BaSr2Ti3O9 in P-3m1 by HSE → computed band gap 3.27 eV
rock-salt PbTe by GW (G0W0@PBE) → computed band gap 1.09 eV; vs lab value: band gap = 0.3 eV (rock-salt)
InGaN2 in P3m1 by PBE+D3(BJ) → computed band gap 0.23 eV; vs lab value: In0.5Ga0.5N (alloy, wurtzite, P63mc): band gap = 1.75 eV (film, 295 K, optical absorption)
Au3AgCuIn in P-6m2, at 2.5 GPa by r²SCAN → computed band gap 0.00 eV
Ga₃NAsSb in No. 156 by HSE03 → computed band gap 0.00 eV
ordered W₀.₅Mo₀.₅S₂ in No. 187 by DFT-LDA → computed band gap 0.83 eV; vs lab value: W0.5Mo0.5S2 (alloy, P63/mmc): band gap = 1.4 eV (photoluminescence at ambient conditions)
KScPb₂O₆ in No. 38 by DFT-LDA → computed band gap 0.00 eV
Sr2TiSnO6 in Fm-3m by PW91 → computed band gap 3.22 eV